Computed values

1. Te1 Ti7 (Fm-3m, cubic): MACE-MPA-0 (machine-learned potential) (remark: without LO-TO splitting) ω_max(Γ) 158 cm-1
2. C3 Lu2 Mo2 (C2/m, monoclinic), (001) plane strained biaxially by +0.75%: WC near-Fermi-level density of states (DOS, window half-width ≈ 0.2 eV) 0.318 states/eV per atom
3. hcp magnesium (P63/mmc, hexagonal), (0001) plane strained biaxially by +1%: r²SCAN (remark: doubtful) near-Fermi-level density of states (DOS, window half-width ≈ 0.2 eV) 0.345 states/eV per atom
4. Ge4 Mn1 Ni1 (P4/mmm, tetragonal): BEEF-vdW magnetic moment 0.51 μB/atom
5. Br7 Cl1 Cr2 (Cm, monoclinic), lattice fixed to that of Mo2Br7Cl: r²SCAN maximum atom-resolved spin moment 2.809 μ_B
6. double perovskite LiLa2RuO6, -1% strain applied along the [100] axis: HSE06 maximum atom-resolved spin moment 2.121 μ_B; vs observed: unstrained LiLa2RuO6 (P21/c): ordered moment 2.2 μB (for Ru, give or take 0.2, by neutron diffraction)
7. Cr3Mo3Sn2 (R-3): r²SCAN ρ_calc 9.376 g cm⁻³, mean NN distance 2.509 Å, unit-cell parameter a 7.007 Å, unit-cell edge length c 17.03 Å, average Cr-site bond length (14 nearest neighbors) 2.862 Å
8. Au1 Ga6 Sr1 (P4/mmm, tetragonal): PBEsol E_f -0.38 eV/atom